Calculations on α-Li₃BN₂ with the RPA on the volume (on PBEsol's orbitals) yield a V_RPA of 9.32 Å³ per atom. When it is measured, the volume is 9.45 Å³/atom (diffraction).